Crystal & Space group & Case & Method & Result & measured \\
\hline
monoclinic C6Si5Sn & No. 8 & -0.75% uniaxial strain along [001] & SevenNet-l3i5 (machine-learned potential) & energy relative to the unstrained cell 0.771 meV/atom; uniaxial stress, positive in tension -2.929 GPa & - \\
tetragonal CsMnP & No. 129 & spins alternating (100) planes & LDA & net magnetic moment 0.00 μB per atom & - \\
HfZrNbN3 & P3m1 & - & PET-MAD-S 1.6 (machine-learned potential) & volume 11.6 Å³ per atom & - \\
rhombohedral ordered Sc0.8Al0.2N & No. 166 & +3.6% shear strain between [11-20] and [0001] & PBEsol & energy relative to the unstrained cell 6.525 meV/atom; shear stress 5.462 GPa & - \\
Al4P2AsSb & Pmm2 & -2% biaxial strain in the (010) plane & PBEsol & lattice constant a 3.944 Å; lattice constant b 8.175 Å; lattice constant c 5.568 Å; density 3.391 g/cm³; mean distance to the nearest neighbour 2.411 Å; shortest distance from Al to its first shell of neighbours 2.373 Å & - \\
trigonal Mo2NbS3Se3 & No. 156 & +2.25% biaxial strain in the (0001) plane & r²SCAN+D3(BJ) & strain normal to the (0001) plane -0.969 % & - \\
zinc-blende HgSe & - & -1.2% biaxial strain in the (111) plane & r2SCAN & volume 29.2 Å³ per atom & unstrained HgSe (F-43m): volume 28.15 Å³/atom (diffraction) \\
hexagonal Se2Ta & No. 194 & +1.5% biaxial strain in the (0001) plane, other dimensions held & LDA & density of states within about 0.2 eV of the Fermi level 0.842 states/eV per atom & - \\